First-principles data

DFT (PBE) gives alpha-CsCl [Pm-3m] (+1.5% isotropic strain within the (110) plane) a static dielectric constant of 10.8. As measured, unstrained CsCl (Pm-3m) has a static permittivity of 7.2 (table mostly at 300 K).
GW (G0W0 from PBE) predicts that 2H-Si0.5Ge0.5 has a calculated E_g of 0.92 eV. When Si0.5Ge0.5 (alloy, amorphous) is measured, the optical gap is 1.45 eV (film, hydrogenated a-Si,Ge:H, about 50 at.% Ge, glow discharge, Tauc plot).
DFT (PBEsol) predicts that monoclinic InGaAl2O6 [Cm] (+4.5% isotropic strain within the (010) plane) has a unit-cell parameter a of 12.88 Å, a b of 3.001 Å, a c-axis length of 6.156 Å, a mass density of 4.800 g/cm3, an average nearest-neighbour interatomic distance of 1.883 Å and a shortest O nearest-neighbour distance of 1.799 Å.
DFT (PBEsol) predicts that 21R-SiC (+1% isotropic strain within the (0001) plane) has a directional harmonic mean hole mass ⟨1/m_h*⟩⁻¹ of 0.616 m₀, an E(ε) − E(0) of 3.714 meV/atom and an average in-plane normal stress (+ tensile, − compressive) of 5.713 GPa. As measured, unstrained SiC (α, P63mc) has a hole mass of 1 m_e (weighted average).
SevenNet-l3i5 (machine-learned potential) gives B2 RuAl a VRH shear modulus G of 64.59 GPa, a VRH-averaged elastic modulus E of 175.6 GPa, an elastic stiffness c11 of 329.3 GPa, an elastic stiffness c12 of 147.6 GPa, an elastic stiffness c44 of 51.27 GPa and a Poisson's ratio (Hill) of 0.359. Experiment gives RuAl (Pm-3m) a shear modulus of 106 GPa (polycrystal, experimental column of Table 8), a Young's modulus of 271 GPa (polycrystal, experimental column of Table 8) and a Poisson's ratio of 0.28 (polycrystal, experimental column of Table 8).
HSE06@PBE predicts that monoclinic PbGe2SiO8 [P2] has a calculated E_g of 2.40 eV.
PBE0@PBE gives a sheet of ZrSe2 an electron affinity of 4.39 eV.
PBE+D3(BJ) gives monoclinic TaVSe5 [Pm] (at 6 gigapascals) a unit-cell parameter a of 6.110 Å, a b of 3.258 Å, a c-axis length of 7.324 Å, a mass density of 7.329 g/cm3, an average nearest-neighbour interatomic distance of 2.396 Å and a shortest Ta nearest-neighbour distance of 2.439 Å.
DFT (PBE) gives In2SbAs [I212121] an atomic volume of 32.9 A^3/atom.
DFT-LDA gives monoclinic W2Mo2S7Se [Pm] a calculated lowest direct bandgap of 1.368 eV.
DFT (PBEsol) predicts that orthorhombic PbGe2Te3 [Immm] has a ΔH_f of -0.15 eV per atom.
DFT (PBE) gives layered perovskite LiLaTiO4 ((001) plane strained biaxially by -2.25%, remaining dimensions unchanged) a calculated lowest direct bandgap of 2.561 eV.
DFT (PBEsol) gives monoclinic ordered SnS0.5Te0.5 [Cm] (-3% [100] uniaxial strain) a unit-cell parameter a of 7.163 Å, a b of 4.299 Å, a c-axis length of 7.411 Å, a mass density of 6.141 g/cm3, an average nearest-neighbour interatomic distance of 2.923 Å and a shortest Te nearest-neighbour distance of 3.103 Å.
PET-MAD-S 1.6 (machine-learned potential) gives AgAu4Pd [P-6m2] (at 6 GPa) an atomic volume of 16.8 A^3/atom.
SCAN predicts that double perovskite Sr2AlTaO6 [Fm-3m] (remark: doubtful: it includes the strain energy of another functional's geometry) has a ΔH_f of -3.42 eV per atom.
DFT (PBE) gives cubic Co2FeMg [Fm-3m] a D(E) averaged from about 0.2 eV below to about 0.2 eV above E_F of 0.764 states/eV per atom, an average Fermi velocity of 2.485 10⁵ m/s, a spin polarization P close to the Fermi level of -51.50 %, a VRH shear modulus G of 65.05 GPa, a VRH-averaged elastic modulus E of 168.8 GPa and an elastic stiffness c11 of 185.9 GPa.